crystal  symmetry  functional  remark  enthalpy of formation [eV per atom]  measured
orthorhombic In<sub>2</sub>GaP<sub>3</sub> (indium gallium phosphide)  Imm2  DFT-PBEsol  -  -0.3  -
L12 TiPd3  Pm-3m  DFT (LDA)  -  -0.7  TiPd3 (P63/mmc): formation enthalpy = -260 kJ/mol, or -0.6737 eV/atom (powder, direct synthesis calorimetry)
LiInCl4  R-3m  PET-OMat-S+D3(BJ) (machine-learned potential)  -  -1.4  -
AlB3N3P  P-6m2  rev-vdW-DF2  -  1.4  -
monoclinic InB<sub>5</sub>N<sub>3</sub>As<sub>3</sub>  Cm  DFT-PBEsol  -  -0.2  -
hexagonal phosphorus trichloride  P6<sub>3</sub>  SevenNet-l3i5+D3(BJ) (machine-learned potential)  -  -0.8  -
orthorhombic TaNiSi<sub>2</sub> (tantalum nickel silicide)  Pmn2<sub>1</sub>  DFT-PBE  -  -0.3  -
tetragonal FeIr<sub>2</sub>Ni<sub>4</sub>Ge (iron iridium nickel germanide)  P4/mmm  DFT-PBE  -  -0.1  -
orthorhombic Ge<sub>2</sub>N<sub>2</sub>O  Cmc2<sub>1</sub>  DFT-PBEsol  -  -0.6  -
full-Heusler NbFe2Al  Fm-3m  optB86b-vdW  -  -0.4  -
ZrSn3S6Se2  Cm  DFT-PBEsol  -  -0.7  -
SnSiC2  P-4m2  DFT-PBEsol  -  0.3  -
hexagonal GdCo<sub>4</sub>C (gadolinium cobalt carbide)  P6/mmm  PBE+U  -  -0.1  -
tetragonal Ga<sub>2</sub>S<sub>2</sub>Te  I4<sub>1</sub>md  DFT-PBEsol  -  -0.6  -
Ge6O  P-31c  DFT-PBEsol  -  0.1  -
Ta3W3C2N  P3  DFT (LDA)  doubtful: it includes the strain energy of another functional's geometry  -0.6  -